Simulation summary

formula, symmetry, method, volume [Å3/atom], lab value
W₂Si₃ (tungsten silicide), I4/mmm, r²SCAN, 14, -
hexagonal Li3P, P63/mmc, r²SCAN, 15, "volume = 14.63 Å³/atom (167 K, diffraction)"